First-principles data

Q: What does PBEsol give for HfSnGe4Si2O16 (C2/m, #12)?
A: The mean Sn–neighbor distance (6 nearest neighbors) is 2.043 Å and the mean Hf–neighbor distance (6 nearest neighbors) is 2.035 Å.

Task: estimate the PBE result for the (110) fluorite-type cobalt disilicide surface (slab thickness = 7.5 Å).
Answer: electron work function 4.99 eV
When CoSi2 (Fm-3m) is measured, the work function is 4.77 eV (photoemission in ultrahigh vacuum).